compound	symmetry	system	experiment	functional	remark	calculated smallest direct gap [eV]
rhombohedral Al3B2P2As3	No. 160	-	-	PBEsol	-	0.763
Ge3N4	-	(0001) slab, ~8 Å thick, outermost N replaced by Sb	-	PBE0@PBE	-	1.931
BaSrF2I2	P21/m	(010) surface, 9.1 Å film	-	HSE06@PBE	-	5.179
monoclinic In4Se3S	No. 6	-	-	PBEsol+D3(BJ)	-	0.440
GaBAsSb	R3m	(11-20) surface, 7.7 Å film	-	WC	-	0.939
trigonal ZnSiN2	No. 156	(11-20) surface, 4.6 Å thin film	-	HSE06@PBE	-	2.526
norsethite BaMgC2O6	No. 166	-	-	PBEsol	-	4.168
chalcopyrite ZnSnP2	No. 122	(110) surface, 7.9 Å thin film	ZnSnP2 (chalcopyrite, I-42d): band gap = 1.45 eV (300 K, direct, undoped)	PBE	-	1.173
hexagonal diamond Sn	P63/mmc	(10-10) surface, 8.0 Å film, hydrogen-capped	bulk Sn (Fd-3m): band gap = 0 eV (at an unstated temperature)	PBEsol	-	0.608
orthorhombic Ta2O5	No. 59	-	Ta2O5 (Amm2): band gap = 4.0 eV (powder, diffuse reflectance)	PBEsol	-	2.713
rhombohedral Sn4GeS3Te2	No. 160	-	-	PBE	doubtful: the gap is so narrow that the bands may be crossed or inverted	0.148
rhombohedral Al5P4As	No. 160	-	-	PBEsol+D3(BJ)	-	2.188
wurtzite CdSe	P63mc	(10-10) surface, 14.9 Å film	bulk CdSe (P63mc): band gap = 1.7 eV (300 K)	WC	-	1.155
monoclinic Sb4Se3Te3	No. 6	atomically thin sheet, 1L	-	HSE06@PBE	-	1.276
TiSiC2	R3m	(11-20) surface, 4.8 Å film	-	HSE03	-	0.637
InSb	-	(110) surface, 9.2 Å thin film	bulk InSb (F-43m): band gap = 0.16 eV	PBEsol	-	0.796
trigonal AlB2N3	No. 156	(11-20) surface, 8.2 Å thin film	-	HSE06@PBE	-	3.785
HfO2	Pca21	(100) surface, 10.4 Å film	bulk HfO2 (monoclinic, P21/c): smallest direct gap = 5.61 eV (powder, 300 K, diffuse reflectance)	PBE	-	4.105
HfZrO4	Pmmn	(100) surface, 7.1 Å film	-	PBE	-	3.572
HfSiC2	P63mc	-	-	HSE06@PBE	-	1.804
3C-SiC	-	(110) surface, 15.4-Å-thick slab passivated with hydrogen	bulk SiC (3C, F-43m): smallest direct gap = 6.0 eV (298 K)	PBE0@PBE	-	3.271
rhombohedral Mg2Zn3Te5	No. 160	-	-	HSE06+D3(BJ)-ATM	-	2.425
rhombohedral Hf3S5Se	No. 146	-	Hf3S5Se (alloy, P-3m1): band gap = 1.73 eV (300 K, optical absorption edge)	HSE06@PBE	-	2.401
cubic CdS	No. 216	(110) surface, 6.2 Å thin film	bulk CdS (sphalerite, F-43m): band gap = 2.42 eV (298 K)	PBE0@PBE	-	3.434
CdI2-type SnSe2	-	atomically thin sheet, 2 layers thick	bulk SnSe2 (CdI2 type (C6), P-3m1): smallest direct gap = 1.62 eV (direct transition, optical absorption)	HSE06@PBE	-	1.548
LiI	Fm-3m	(001) surface, 5.9 Å film	bulk LiI (rock salt, Fm-3m): band gap = 6.1 eV (mostly low-temperature values)	LDA	-	4.273
MgZnO2	Pmn21	(100) surface, 9.8 Å film	MgZnO2 (alloy, P63mc): band gap = 4.5 eV (film)	HSE06@PBE	-	3.921
delta-GaSe	No. 186	-	GaSe (P63mc): band gap = 2.3 eV (film, 3 layers, 77 K, scanning tunnelling spectroscopy)	r2SCAN+D3(BJ)	-	1.319
tetragonal ScAlN2	No. 123	(110) surface, 8.7 Å thin film	-	HSEsol	-	2.487
rhombohedral Zn2SeTe	No. 160	(11-20) surface, 4.1 Å thin film	bulk ZnSe0.5Te0.5 (alloy, F-43m): band gap = 2.3 eV	PBEsol	-	2.406
rhombohedral MgZnTe2	No. 160	(11-20) surface, 6.6 Å thin film	-	PW91	-	2.068
monoclinic HfSnO4	No. 14	(010) surface, 9.6 Å thin film	-	HSE06@PBE	-	4.108